Computed values

[r²SCAN] TeMoSe6 [Pmm2]: density of states N(E) averaged over approximately E_F ± 0.2 eV = 0.598 states/eV per atom
[PBE] TiTaNb₂Ru₄ intermetallic [Amm2, no. 38], at 2 GPa: density of states N(E) averaged over approximately E_F ± 0.2 eV = 0.943 states/eV per atom
[PBEsol] B2 BrLi: formation energy from the elements = -1.41 eV per atom; vs measured: BrLi (Fm-3m): formation enthalpy = -350.9 kJ/mol (298 K)
[PET-OMAD-S (machine-learned potential)] Hf₅N₈Si [R-3m, no. 166]: formation energy from the elements = -1.53 eV per atom
[PBE] F₂HIn [P4/mmm, no. 123] (remark: without LO-TO splitting): highest Γ-point phonon frequency = 1724 1/cm
[PBE] Li₂HfWO₆ (lithium hafnium tungsten oxide) [C2, no. 5], +0.8% uniaxial strain along [001] (remark: doubtful): hole effective mass (harmonic mean over directions) = 2.422 m0
[PBE+D4] CuAlCl₄ (copper aluminum chloride) [P2/m, no. 10], +2.4% uniaxial strain along [100]: m_e* = 0.48 m0
[MACE-MPA-0 (machine-learned potential)] MgGeO2 [Cmc21] (remark: doubtful: it relaxed to a cell whose proportions differ from the given one's by over 8%): volume = 13.1 A^3/atom
[r²SCAN] cubic HfO₃Sr: volume = 14.0 A^3/atom
[MACE-MPA-0 (machine-learned potential)] H₄Na₂NiO₁₀Se₂ [P-1, no. 2], -2% biaxial strain in the (100) plane: volume = 11.1 A^3/atom
[PBEsol] fluorite-type CoSi₂ [Fm-3m, no. 225] (remark: without LO-TO splitting): highest Γ-point phonon frequency = 345 1/cm
[revPBE] Li₂CuW₂O₈ (lithium copper tungsten oxide) [P-1, no. 2], +3% uniaxial strain along [100]: highest spin moment of any atom = 0.563 μB; vs measured: unstrained Li2CuW2O8 (P-1): ordered moment = 0.65 μB (for Cu, 1.5 K, neutron powder diffraction)
[revPBE+D3(BJ)] GaAlN2 [P3m1], -3% biaxial strain in the (0001) plane: m_e* = 0.26 m0
[PBEsol] Ni2GeSi [Pmn21], +1% biaxial strain in the (001) plane: lattice parameter a = 3.405 Å, unit cell dimension b = 5.303 Å, unit-cell edge length c = 5.571 Å, density = 7.200 g/cm3, nearest-neighbor distance averaged over all atoms = 2.302 Å, minimum distance from Ge to its nearest neighbors = 2.344 Å
[PBEsol+D3(BJ)] ordered GaSe₀.₅S₀.₅ [P6₃mc, no. 186], -0.5% biaxial strain in the (0001) plane: hole effective mass (harmonic mean over directions) = 0.288 m0, total energy per atom referenced to zero strain = 0.559 meV per atom, direction-averaged in-plane stress σ_ip (positive for tension) = -0.675 GPa
[PBEsol] Ti5CN4 [I4/m], on the lattice of Hf5CN4: density of states N(E) averaged over approximately E_F ± 0.2 eV = 0.453 states/eV per atom